| crystal | space group | system | theory | volume per atom [Å^3/atom] | measured |
|---|---|---|---|---|---|
| Ti₃Zn₂B₅ | R3̄m | - | DFT (PBE) | 11 | - |
| NaCuNiF₆ | Pc | - | r²SCAN+U | 12 | - |
| Sr₃In₂Si₃O₁₂ | Ia3̄d | - | r2SCAN meta-GGA | 13 | - |
| NaRhGe | Pnma | - | r2SCAN meta-GGA | 17 | - |
| Na₁₂O₅Cl₂ | I4/mmm | - | r²SCAN+rVV10 | 16 | - |
| PbPd₂O₂ | C2/c | nonmagnetic calculation | r2SCAN meta-GGA | 15 | - |
| KB₂PO₆ | P1 | - | r2SCAN meta-GGA | 10 | - |
| In₂SnTe₄ | C2/c | - | r²SCAN+rVV10 | 34 | - |
| Rb2HfF6 | P-3m1 | - | DFT (PBE) | 19 | volume = 17.43 Å³/atom (diffraction) |
| LaCuO3 | R-3c | - | DFT (PBE) | 12 | volume = 11.54 Å³/atom (diffraction) |
| Sc₂ZrCu₂Si₃ | Cmcm | - | DFT (PBE) | 16 | - |
| TaNbS4 | R3m | - | r²SCAN+rVV10 | 20 | - |
| ThTe2Br2 | C2/m | - | rev-vdW-DF2 | 34 | - |
| Li₃B₂Cl₉ | P2₁ | - | r²SCAN+rVV10 | 24 | - |
| Mn₂ZnGa | P4/mmm | - | r2SCAN meta-GGA | 14 | - |
| Tl₅Te₂I | I4/mcm | - | r2SCAN meta-GGA | 36 | - |
| LiPdPtAs | P4/nmm | - | r2SCAN meta-GGA | 14 | - |
| BaCuZnAs2 | I-4m2 | - | r2SCAN meta-GGA | 22 | - |
| SrPdIn₂ | Cmcm | - | DFT (PBE) | 25 | - |
| Co₂O₂(SO₄)·3H₂O | P1 | nonmagnetic calculation | r²SCAN+rVV10 | 9 | - |
| NaMoO₂ | R3̄m | - | r²SCAN+U | 12 | - |
| KNi₂TeSe | P4/mmm | - | r2SCAN meta-GGA | 22 | - |
| K6TlP3 | P1 | - | r²SCAN+rVV10 | 32 | - |
| CrTcF₈ | C2/c | - | r2SCAN meta-GGA | 13 | - |
| Rb2MnBr6 | P-3m1 | - | r²SCAN+U | 33 | - |
| TlBiTe₂ | R3̄m | - | r²SCAN+rVV10 | 35 | - |
| Rb₂Hg₃In | R3̄m | - | r2SCAN meta-GGA | 32 | - |
| ThCo3Ni2 | P6/mmm | - | r²SCAN+rVV10 | 14 | - |
| PtAuSe3 | P2/m | - | r²SCAN+rVV10 | 24 | - |
| NaCuF₃ | P1̄ | - | r2SCAN meta-GGA | 12 | - |
| BaFeBr₄ | P4̄2₁c | - | r2SCAN meta-GGA | 34 | - |
| GdAuSb | P63/mmc | - | r²SCAN+rVV10 | 25 | - |